DFT results

We ran PBEsol on Cs2NaSbSe4 (I-42m) and found that its volume per atom is 34.1 Å3/atom.
We ran r2SCAN on WSr₂O₅ (Pna2₁, #33) and found that its volume per atom is 13.8 Å3/atom.
We ran r2SCAN on Cd₃Pd₂Ba (P6/mmm, #191) and found that its volume per atom is 22.9 Å3/atom.
When Ni₅Y (P6/mmm, #191) is calculated with r2SCAN, the volume per atom is 13.2 Å3/atom. In the lab, it shows a volume of 13.58 Å³/atom (diffraction).
We ran r²SCAN+rVV10 on ZnYCsTe₃ (Cmcm, #63) and found that its volume per atom is 35.6 Å3/atom. Measurements on ZnYCsTe3 (Cmcm) find a volume of 35.46 Å³/atom (153 K, diffraction).
When BeO₂H₂ (P2₁2₁2₁, #19) is calculated with r²SCAN+rVV10, the volume per atom is 7.3 Å3/atom. Experiment gives it a volume of 7.38 Å³/atom (diffraction).
We ran r2SCAN on antifluorite SnMg₂ and found that its volume per atom is 25.7 Å3/atom. In the lab, SnMg2 (Fm-3m) shows a volume of 25.73 Å³/atom (diffraction).
We ran r2SCAN on NaCa2 (P-3m1) and found that its volume per atom is 41.8 Å3/atom.